DFT results

Q: What does rVV10 give for ε-InSe (P-6m2) (+1.6% [0001] uniaxial strain)?
A: The average volume per atom is 31 A^3/atom.

Task: estimate the SCAN result for TiRhCuSn (F-43m).
Answer: average volume per atom 15 A^3/atom

Q: What does vdW-DF2 give for AlB2N3 (P3m1) (under 4.5 GPa)?
A: The average volume per atom is 8 A^3/atom.

Q: What does Stillinger-Weber (force field) give for Cd4SSe2Te (I-4)?
A: The average volume per atom is 28 A^3/atom.

Task: estimate the MACE-MPA-0 (machine-learned potential) result for Sn2GaO (R3m).
Answer: average volume per atom 21 A^3/atom

Q: What does OFR2 give for Ta4NbN5 (P-6m2)?
A: The average volume per atom is 11 A^3/atom.

Q: What does PET-OMat-S (machine-learned potential) give for ScCo2In (Cmmm)?
A: The average volume per atom is 15 A^3/atom.

Task: estimate the MS-B86bl result for Si2Ge3C (Imm2).
Answer: average volume per atom 18 A^3/atom

Task: estimate the optB86b-vdW result for Ni4Sn5Ge3 (P-43m).
Answer: average volume per atom 19 A^3/atom

Q: What does DFT-PBEsol give for ZrTiPd (P4/nmm) (+1.6% biaxial strain in the (001) plane)?
A: The average volume per atom is 18 A^3/atom.

Q: What does DFT-r2SCAN give for Y2InN (P6_3/mmc)?
A: The average volume per atom is 21 A^3/atom.

Task: estimate the DFT-PBEsol result for Pt3Ag2Cu (P-3m1).
Answer: average volume per atom 15 A^3/atom

Task: estimate the PET-OMat-S (machine-learned potential) result for La2Ni3PdAs4 (C222).
Answer: average volume per atom 18 A^3/atom

Q: What does optB86b-vdW give for CoAuIn3 (P3m1) (at 6 GPa)?
A: The average volume per atom is 19 A^3/atom.

Task: estimate the BEEF-vdW result for LaAlGe (I4_1md).
Answer: average volume per atom 24 A^3/atom
When it is measured, the volume is 23.23 Å³/atom (diffraction).

Q: What does DFT-PBEsol give for delta-Pd2Al3 (P-3m1) (at 1.5 GPa)?
A: The average volume per atom is 16 A^3/atom.